formula	space group	system	theory	remark	result	experiment
monoclinic ordered Zn<sub>0.5</sub>Cd<sub>0.5</sub>Sn<sub>2</sub>O<sub>3</sub>	Pm, #6	under an applied pressure of 5 GPa	PET-OMAD-S (machine-learned potential)	-	volume 14.7 Å³/atom	-
orthorhombic Hf<sub>3</sub>TaSiGe	Aem2, #39	-	PET-OMat-S (machine-learned potential)	-	transverse speed of sound in a polycrystal 2.819 km/s; elastic Debye temperature 352.3 K	-
tetragonal intermetallic Sc<sub>3</sub>Cu<sub>2</sub>Li	P4/mmm, #123	-	r2SCAN meta-GGA	-	density of states within about 0.2 eV of the Fermi level 0.778 states/eV per atom	-
Al	Fm-3m	-	PET-OMat-S (machine-learned potential)	-	volume 16.4 Å³/atom	volume 16.60 Å³/atom (diffraction)
UCoAl4	P-62m	+3% uniaxial strain along [0001]	PBEsol+SOC	doubtful	net magnetic moment 0.19 μB/atom	-
C6Cl2N2S4	P21/c	at 6 GPa	rVV10	-	theoretical band gap 0.31 eV	-
monoclinic intermetallic RhCu<sub>4</sub>Al<sub>5</sub>	C2/m, #12	under biaxial strain of +3% in the (010) plane	MS0	-	theoretical band gap 0.00 eV	-
trigonal BaTeWO<sub>6</sub>	P3, #143	-	DD-r2SCANH	-	theoretical smallest direct gap 5.383 eV	-
rhombohedral intermetallic La<sub>4</sub>Zn<sub>2</sub>Mg	R-3m, #166	-	SG4	-	formation energy -0.10 eV/atom	-
orthorhombic ordered Ta<sub>0.75</sub>Nb<sub>0.25</sub>	Cmcm, #63	-	DFT (PBEsol)	-	volume 17.7 Å³/atom	-
trigonal intermetallic Sc<sub>2</sub>CuIn<sub>3</sub>	P3m1, #156	-	PET-OMAD-S (machine-learned potential)	-	bulk modulus 74 GPa	-
cubic RhGe<sub>2</sub> (rhodium germanide)	Fm-3m, #225	-	HSE06 hybrid DFT	-	volume 16.9 Å³/atom	-
cubic intermetallic LiNbOsSn	F-43m, #216	-	DFT (PBEsol)	-	mean electron effective mass 0.36 m_e	-
tetragonal ordered Mo<sub>0.5</sub>W<sub>0.5</sub>	P4/nmm, #129	-	PBEsol+DMFT	-	largest lasting moment of a d shell in the paramagnet 0.026 μB; largest instantaneous moment of a d shell 1.731 μB; mass enhancement of the quasiparticles 1.052	-
hexagonal InPbSb (indium lead antimonide)	P6<sub>3</sub>mc, #186	-	r2SCAN meta-GGA	-	lattice constant a 4.401 Å; lattice constant c 11.39 Å; density 7.715 g/cm³; mean distance to the nearest neighbour 3.069 Å; shortest distance from Sb to its first shell of neighbours 3.030 Å; longest distance from Sb to its first shell of neighbours 3.149 Å	-
monoclinic intermetallic Ag<sub>2</sub>CuAu<sub>9</sub>	C2/m, #12	-	HSE06 hybrid DFT	-	density of states within about 0.4 eV of the Fermi level 0.220 states/eV per atom	-
triclinic ordered Hg<sub>0.2</sub>Zn<sub>0.4</sub>Cd<sub>0.4</sub>S<sub>0.2</sub>Te<sub>0.8</sub>	P1, #1	-	Stillinger-Weber (force field)	-	volume 29.5 Å³/atom	-
GeBiSbTe₄	-	freestanding sheet	r2SCAN meta-GGA	doubtful	electron affinity 4.78 eV	-
C2H8ClNOGe	P-1	-	rVV10	doubtful	hole mass (harmonic mean over directions) 4.239 m_e	-
monoclinic Ca<sub>4</sub>Hf<sub>3</sub>TiO<sub>11</sub> (calcium hafnium titanium oxide)	Pm, #6	lattice fixed to that of Sr<sub>4</sub>Hf<sub>3</sub>TiO<sub>11</sub>	HSEsol	-	theoretical band gap 0.82 eV	-
tetragonal Hf<sub>2</sub>Ni<sub>2</sub>AlAs (hafnium nickel aluminum arsenide)	I-42d, #122	-1% strain applied along the [001] axis	DFT (PBEsol)	-	theoretical band gap 0.42 eV	-
monoclinic HgI<sub>2</sub> (mercury iodide)	C2/m, #12	lattice fixed to that of CdI<sub>2</sub>	rVV10	-	theoretical band gap 0.97 eV	unstrained HgI2 (P42/nmc): band gap 2.13 eV (300 K)
monoclinic Ta<sub>3</sub>WAs<sub>4</sub> (tantalum tungsten arsenide)	Cm, #8	-	MACE-MPA-0 (machine-learned potential)	-	shear modulus (Hill average) 77.58 GPa; Young's modulus (Hill average) 203.5 GPa; highest zone-centre vibration of the computed cell 198.4 cm⁻¹; energy relative to the Cc order -0.172 meV/atom; Poisson's ratio (Hill average) 0.312; longitudinal speed of sound in a polycrystal 4.779 km/s	-
orthorhombic intermetallic TiWMoCo<sub>5</sub>	Amm2, #38	-	PET-OMat-S (machine-learned potential)	-	formation energy -0.07 eV/atom	-